Simulation summary

- Hf₅ZrC₃N₃ (#156), neutral carbon antisite on the nitrogen site (C_N) (site 2 of 3), supercell size: 36 atoms, reference: pure elements: HSE06 (remark: doubtful: it includes the strain energy of another functional's geometry) formation energy 1.14 eV
- TiCoGe, (10-10) film, roughly 10 angstroms thick, using the ordered phase's crystallographic axes, outermost cobalt atoms replaced by molybdenum: vdW-DF-C09 density of states within about 0.2 eV of the Fermi level 0.759 states/eV per atom
- WPd2Ag (P4/mmm): AM05 density of states within about 0.4 eV of the Fermi level 0.538 states/eV per atom
- Zr2TiNb2N5 (I4mm), C substituting for N (next to 2 Nb and 4 Zr), 1 in 25: PBEsol density of states within about 0.4 eV of the Fermi level 0.411 states/eV per atom
- Sr3Bi2 (R-3c), Se substituting for Bi, 1 in 12: HSE06 (remark: doubtful) net spin moment of the cell 0.500 μB, largest spin moment on one atom 0.013 μB
- double perovskite Sr₂InSbO₆, neutral strontium antisite on the antimony site (Sr_Sb), supercell size: 40 atoms, reference: pure elements: r2SCAN+D3(BJ)-ATM (remark: doubtful: it includes the strain energy of another functional's geometry) formation energy 5.73 eV
- Ba₄SSe₃ (#47): PBEsol bulk modulus 42 GPa
- Co4NiAl5 (P4/mmm): r²SCAN volume 11.4 Å³ per atom
- MgHg₂STe₂ (#8), neutral mercury-site vacancy (V_Hg) (next to 2 S and 2 Te), supercell size: 36 atoms, reference: pure elements: MACE-MPA-0 (machine-learned potential) formation energy 1.21 eV
- La₂Ir₂Pt₂P₃ (#119), neutral phosphorus-site vacancy (V_P) (4-fold site), supercell size: 36 atoms: r²SCAN density of states within about 0.4 eV of the Fermi level 0.376 states/eV per atom
- Ti₂Pd₂GaSb (#122): HSE06 calculated band gap 0.86 eV
- MgCd₃S₂Se₂(11-20) slab (#160), thickness t = 10.5 Å: HSE06 calculated smallest direct gap 2.499 eV
- Y₂ScCu₃(1 1 0) slab (#123), thickness t = 9.5 Å: HSE06 density of states within about 0.2 eV of the Fermi level 0.722 states/eV per atom
- Mg₆STeSe₄ (#12): PBEsol (remark: doubtful) electron effective mass 0.28 electron masses
- V₂WSi₆ (#21): r²SCAN formation energy -0.40 eV per atom
- CaMg₄Pd₂(0 0 1) slab (#136), thickness t = 4.4 Å: PBEsol surface energy 0.94 J/m²
- TiMnFeAl (F-43m): PBEsol+DMFT largest lasting moment of a d shell in the paramagnet 2.102 μB, largest instantaneous moment of a d shell 2.676 μB
- Sc₄FeZn₃ (#123): r²SCAN lowest optical phonon at the zone centre (negative if imaginary) 80.47 cm⁻¹
- Ag₂SiSeTe₂(0 1 0) slab (#36), thickness t = 11.1 Å: HSE06 calculated smallest direct gap 1.640 eV
- MgLa2MoO6 (R-3), neutral Mg-on-La antisite, 30-atom cell, from the pure elements: r2SCAN+D3(BJ)-ATM (remark: doubtful: it includes the strain energy of another functional's geometry) formation energy 3.14 eV
- SrCa₂Zn₅Ga₄ (#5): PBEsol bulk modulus 60 GPa
- TaNbW₆(0 1 0) slab (#44), thickness t = 11.2 Å: HSE06 density of states within about 0.2 eV of the Fermi level 0.447 states/eV per atom
- Y₄Ag₃Zn(1 1 0) slab (#123), thickness t = 10.1 Å: HISS density of states within about 0.2 eV of the Fermi level 0.746 states/eV per atom
- dimagnesium tricarbide(0 1 0) slab (#12), thickness t = 9.3 Å: r2SCAN+rVV10 calculated band gap 2.07 eV
- MnCo2Ni (P4/mmm): r²SCAN (remark: doubtful: it relaxed to a cell whose proportions differ from the given one's by over 8%) calculated band gap 0.00 eV
- Bi₂OS₂ (#36), substitutional antimony on the bismuth site (Sb_Bi) (3-fold site), substituted fraction x = 1/12: DD-RSH-CAM calculated widest gap near the Fermi level 1.998 eV, calculated gap between filled and empty levels 1.998 eV; vs measured: undoped Bi2OS2 (tetragonal layered, CeOBiS2 type, P4/nmm): band gap = 0.99 eV (powder, diffuse reflectance)
- Sc₃Ga₂N₅(0 1 0) slab (#71), thickness t = 8.9 Å: HISS (remark: doubtful: it includes the strain energy of another functional's geometry) surface energy 1.14 J/m²
- Ta₂Nb₃VN₆ (#187), substitutional tungsten on the niobium site (W_Nb) (site 2 of 2), substituted fraction x = 1/12: HSE06 substitution energy 2.18 eV
- Nb3Co (Pm-3n), Rh substituting for Co, 1 in 8: HSE06 density of states within about 0.4 eV of the Fermi level 0.577 states/eV per atom
- In₃GaP₂Sb₂ (#156): PBEsol shear modulus (Hill average) 26.01 GPa, Young's modulus (Hill average) 67.31 GPa, elastic constant C11 90.45 GPa, elastic constant C12 40.89 GPa, elastic constant C13 29.13 GPa
- KAsF₄ (#5): B1WC onset of strong absorption (10 per μm) 6.434 eV, reflectance at 589 nm 3.964 %, refractive index at 589 nm 1.497, extinction coefficient at 589 nm 0.000, refractive index at 193 nm 1.873, extinction coefficient at 193 nm 0.143
- Rb₂P₃ (#69), neutral phosphorus-site vacancy (V_P) (site 2 of 2), supercell size: 30 atoms: r2SCAN+D3(BJ) calculated widest gap near the Fermi level 0.379 eV, calculated gap between filled and empty levels 0.300 eV